Calculated properties

Calculations on Ba2LuO3Br (P4/nmm) with DFT (r2SCAN) (remark: without LO-TO splitting) yield an ω_max(Γ) of 586 1/cm.

Experiment gives unstrained ZnO (P63mc) a highest zone-centre phonon of 551.7 cm⁻¹ (single crystal, 10 K, inelastic neutron scattering). With DFT (PBEsol), we obtain for B3 zinc oxide (uniaxial strain ε = +3% along [001]) (remark: without LO-TO splitting) an ω_max(Γ) of 398 1/cm.

With vdW-DF3-opt2, we obtain for RbZnGaBr6 (#149) (remark: without LO-TO splitting) an ω_max(Γ) of 209 1/cm.

With PET-OMAD-S (machine-learned potential), we obtain for CdZn2SSe2 (#8) (remark: without LO-TO splitting) an ω_max(Γ) of 299 1/cm.

Calculations on Cs2Al2N2S (#12) with DFT (PBEsol) (remark: without LO-TO splitting) yield an ω_max(Γ) of 690 1/cm.

Calculations on HfTiSe6 (Pm) with rVV10 (remark: without LO-TO splitting) yield an ω_max(Γ) of 297 1/cm.

Calculations on RbO3 (P21) with MACE-MPA-0 (machine-learned potential) (remark: doubtful: it relaxed to a cell whose proportions differ from the given one's by over 8%; without LO-TO splitting) yield an ω_max(Γ) of 970 1/cm.

With DFT (PBEsol), we obtain for ScInCdAl (Pmmm) (remark: without LO-TO splitting) an ω_max(Γ) of 257 1/cm.

Calculations on BaAu2SnS2Se2 (#5) with DFT (PBEsol) (remark: without LO-TO splitting) yield an ω_max(Γ) of 319 1/cm.

In experiments on BeSe (F-43m), the highest zone-centre phonon is 501 cm⁻¹ (film, Raman scattering). Calculations on B3 beryllium selenide (+1.5% shear, axes [001] and [110]) with DFT (PBEsol) (remark: without LO-TO splitting) yield an ω_max(Γ) of 515 1/cm.

With PET-MAD-S 1.6 (machine-learned potential), we obtain for Lu3GaC2F4 (#8) (remark: without LO-TO splitting) an ω_max(Γ) of 693 1/cm.

Calculations on Ba4Pt2ZnCuSb4 (#44) (uniaxial strain ε = -2% along [001]) with DFT (PBEsol) (remark: without LO-TO splitting) yield an ω_max(Γ) of 195 1/cm.

With MACE-MPA-0 (machine-learned potential), we obtain for Hf2SiC (#194) (remark: without LO-TO splitting) an ω_max(Γ) of 480 1/cm.

With HSE06+D3, we obtain for Hf2SnSe6 (#164) ((0001) in-plane biaxial strain of +1.5%) (remark: without LO-TO splitting) an ω_max(Γ) of 265 1/cm.

Calculations on Hf3ZrSe8 (#164) (1 GPa) with r²SCAN+rVV10 (remark: without LO-TO splitting) yield an ω_max(Γ) of 270 1/cm.

With DFT (PBEsol), we obtain for Sc4RuAg3 (#123) (remark: without LO-TO splitting) an ω_max(Γ) of 293 1/cm.